Simulation summary

formula; space group; case; theory; remark; average volume per atom [A^3/atom]; expt.
Cs3NbO4; Imm2; -0.75% biaxial strain in the (001) plane; PET-OMAD-S (machine-learned potential); -; 25; -
HfSnPtTe6; P3m1; at 1.5 GPa; r2SCAN+D3(BJ); -; 28; -
ZrW2Se8; P-3m1; -; r2SCAN+D3(BJ); -; 29; -
PdNi7Si8; Cm; -; MACE-MPA-0 (machine-learned potential); -; 12; -
PbHgSe2; Pmc2_1; -; DFT-PBEsol; -; 32; -
Zn5HgO6; C2/m; -; MACE-MPA-0 (machine-learned potential); -; 11; -
ordered GeSe0.5Te0.5; Pmn2_1; +1.2% biaxial strain in the (010) plane; rev-vdW-DF2; -; 27; -
TaW2Rh; Fm-3m; -; DFT-r2SCAN; -; 16; -
orthorhombic molybdenum hemicarbide; -; +0.5% biaxial strain in the (100) plane; DFT-PBEsol; -; 12; -
Zr6Ge2N; P-31m; -1% biaxial strain in the (11-20) plane; PET-MAD-S 1.6 (machine-learned potential); -; 20; -
AgZnNbO4; I-4; -0.75% biaxial strain in the (001) plane; DFT-PBEsol; -; 16; -
ordered Co2HfSi1.5Ge0.5; Amm2; -; DFT-r2SCAN; -; 13; -
indium monobismuthide (InBi); P4/nmm; +0.8% biaxial strain in the (110) plane; DFT-r2SCAN; -; 32; unstrained InBi (P4/nmm): volume = 29.88 Å³/atom (diffraction)
CaBi2O6; P-31m; -1% biaxial strain in the (10-10) plane; DFT-r2SCAN; -; 15; -
TiFe3; Pm-3m; -; MS-B86bl; doubtful; 12; -
YCdAsO; P4/nmm; -; DFT-HSE06; -; 19; -